DFT results

PBE predicts that Pb2ZrTiO6 in Pmm2 (remark: doubtful) has an electron effective mass of 1.03 electron masses.
PBE predicts that orthorhombic Hf₂SnSiO₈ in Cmm2 (-1.5% (010) biaxial strain) has an electron effective mass of 0.48 electron masses.
LDA predicts that monoclinic Sc₄GeO₈ in C2/m (remark: doubtful) has an electron effective mass of 2.09 electron masses.
r2SCAN gives Cs2AlGaS4 in C2 (+2.4% biaxial strain in the (001) plane, other dimensions held) an electron effective mass of 0.38 electron masses.
PBEsol gives cubic yttrium(III) fluoride in Pm3̄m an electron effective mass of 0.65 electron masses.
LDA gives rhombohedral PbZn₆S₇ in R3m an electron effective mass of 0.98 electron masses.
GLLB-SC predicts that antiferrodistortive strontium titanium trioxide has an electron effective mass of 0.80 electron masses. Experiment gives it an electron mass of 1.5 m_e (single crystal, quantum oscillations).
PBE+D3(BJ) predicts that cubic Mg₄SnSiO₈ in F4̄3m has an electron effective mass of 0.32 electron masses.
MS2 predicts that normal spinel cobalt gallate has an electron effective mass of 0.29 electron masses.
r2SCAN+D4 predicts that Mg5Zn2O7 in C2/m has an electron effective mass of 0.34 electron masses.
r2SCAN gives orthorhombic SnGeO₄ in Pnc2 (+1.5% (001) biaxial strain) an electron effective mass of 0.20 electron masses.
PBE+D3(BJ) gives trigonal InAlN₂ in P3m1 an electron effective mass of 0.13 electron masses.
PBE gives rhombohedral La₂TiBiO₆ in R3 (remark: doubtful) an electron effective mass of 6.26 electron masses.
BLYP predicts that WO3 in P1 (-1.5% biaxial strain in the (001) plane) (remark: doubtful) has an electron effective mass of 2.46 electron masses. When unstrained WO3 (P21/c) is measured, the electron mass is 0.9 m_e (298 K, approximate value).
PBE predicts that hexagonal Sc₂GaAlO₆ in P6̄m2 has an electron effective mass of 0.56 electron masses.
PBE gives rhombohedral KNaP₂O₆ in R3 an electron effective mass of 0.50 electron masses.